compound; space group; case; method; remark; result; measured
GeSi3C3Sn; Pm; -; PET-OMat-S (machine-learned potential); -; average volume per atom 14.2 Å³ per atom; -
rutile SnO2; P42/mnm; +2% biaxial strain in the (001) plane, other dimensions held; DFT (PBEsol); -; "E(ε) − E(0) 10.32 meV per atom; average of the two in-plane principal stresses (tension taken as positive) 6.850 GPa"; -
CdI2; -; sheet; DFT (PBE); -; min. optical phonon freq. at Γ (imag. as negative) 44.72 cm^-1; -
orthorhombic Bi1 O3 Sc1; #62; uniaxial [100] strain of +3%; DFT (PBEsol); -; "maximum first-shell Sc–neighbour separation r_max 2.153 angstrom; average lateral strain -0.911 %"; -
tetragonal O2 Sn1 Zn1; #99; under an applied pressure of 2 GPa; HSE06@PBE; -; computed E_g (direct) 1.582 eV; -
NiCu; P4/nmm; -; DFT (PBEsol); -; net magnetization 0.16 μB per atom; -
trigonal Ba1 O9 Sr2 Ti3; #164; +2% (0001) biaxial strain, out-of-plane dimension fixed; MACE-MPA-0 (machine-learned potential); -; "E(ε) − E(0) 12.65 meV per atom; average of the two in-plane principal stresses (tension taken as positive) 7.713 GPa"; -
In4GaPAs4; I4mm; +1.5% biaxial strain in the (001) plane; DFT (PBE); -; "near-Fermi-level density of states (DOS, window half-width ≈ 0.2 eV) 0.598 states/eV per atom; E(ε) − E(0) 4.299 meV per atom; average of the two in-plane principal stresses (tension taken as positive) 1.923 GPa"; -
monoclinic Bi2 Ni3 Sn2; #8; uniaxial [100] strain of +1%; DFT (PBE); -; "near-Fermi-level density of states (DOS, window half-width ≈ 0.2 eV) 0.511 states/eV per atom; E(ε) − E(0) 0.666 meV per atom; uniaxial stress (tension positive) 0.973 GPa"; -
monoclinic Hf1 N2 O1 Zr1; #8; +1.5% equibiaxial strain in (010); mBJ; -; m_h* (harmonic average over directions) 1.169 m₀; -
orthorhombic ordered Ta1.5Nb0.5O5; #25; uniaxial [001] strain of +1.5%; r2SCAN meta-GGA; -; computed band gap E_g 2.27 eV; -
LaNbO4; P-4m2; -; DFT (PBE); doubtful; electron band mass 0.68 m₀; -
orthorhombic Cl1 I2 P1 Sb2; #26; -; PBE+D3(BJ); -; average volume per atom 29.8 Å³ per atom; -
stishovite (SiO2); P42/mnm; -; PBE0@PBE; -; computed band gap E_g 8.26 eV; optical gap = 8.75 eV (single crystal, 290 K, optical absorption threshold)
rhombohedral As2 Se3; #166; -; PBE+D3; -; computed band gap E_g 0.33 eV; As2 Se3 (amorphous): optical gap = 1.76 eV (300 K, liquid quenched)
cubic Mn1 S2; #227; uniaxial [111] strain of +0.75%; DFT (PBE); -; "near-Fermi-level density of states (DOS, window half-width ≈ 0.4 eV) 0.348 states/eV per atom; spin polarisation in the vicinity of the Fermi level -12.73 %; maximum local spin moment 2.774 μ_B"; unstrained Mn1 S2 (pyrite, Pa-3): ordered moment = 5 μB (for Mn)
PbZnSSe; P3m1; -; DFT (PBEsol); -; computed E_g (direct) 1.416 eV; -
Ti2CO2; I-4m2; +2.4% biaxial strain in the (110) plane; PBE+D3(BJ); -; strain component in the direction normal to (110) -2.040 %; -
orthorhombic As1 Ga1 Sn2 Y2; #38; uniaxial [100] strain of -1.6%; DFT (PBE); -; average volume per atom 24.0 Å³ per atom; -
SnSi2O6; C2; +2.4% biaxial strain in the (100) plane, other dimensions held; SevenNet-l3i5 (machine-learned potential); -; "E(ε) − E(0) 3.631 meV per atom; average of the two in-plane principal stresses (tension taken as positive) 1.577 GPa"; -
24R-SiC; R3m; +3% biaxial strain in the (0001) plane; SCAN; -; electron band mass 0.41 m₀; unstrained SiC (α, wurtzite, P63mc): electron mass = 0.6 m_e
ScAlO3; C2/c; at 8 GPa; r2SCAN meta-GGA; -; m_h* (harmonic average over directions) 0.937 m₀; -
tetragonal Ga2 S2 Te1; #109; +3.6% equibiaxial strain in (001); SevenNet-l3i5 (machine-learned potential); -; average volume per atom 28.5 Å³ per atom; -
half-Heusler YPtSb; -; -1% equibiaxial strain in (001); DFT (PBEsol); -; electron band mass 0.06 m₀; -
tetragonal ordered W0.75Mo0.25O3; #123; +1% equibiaxial strain in (110); HSE06@PBE; -; computed E_g (direct) 1.879 eV; -
ordered Hf0.8Zr0.2Se2; -; two-dimensional crystal; HSEsol; -; computed E_g (direct) 1.291 eV; -
orthorhombic Pt1 Sn4; #68; -; DFT (PBE); -; formation energy per atom -0.20 eV atom⁻¹; -
trigonal Hf1 N3 Ti1 Zr1; #156; -; DFT (PBEsol); -; formation energy per atom -1.94 eV atom⁻¹; -
trigonal ordered CuAl0.5Ga0.5O2; #164; -; SevenNet-l3i5+D3(BJ) (machine-learned potential); without LO-TO splitting; highest-frequency Γ mode without LO–TO splitting 783 cm^-1; -
Sc2GaAlO6; Cm; on the lattice of In2GaAlO6; DFT-LDA; -; "average nearest-neighbor distance ⟨d_NN⟩ 1.917 angstrom; mean distance between the Sc site and its first-shell neighbors 2.128 angstrom"; -
orthorhombic ordered In0.75Al0.25P0.5As0.5; #42; Amm2 configuration, 50% heteroatomic pairs; PET-OMat-S (machine-learned potential); -; E − E(Pmm2 ordering) -7.016 meV per atom; -
tetragonal Ag2 Se2 Tl1; #139; -; DFT (PBE); -; near-Fermi-level density of states (DOS, window half-width ≈ 0.2 eV) 0.697 states/eV per atom; -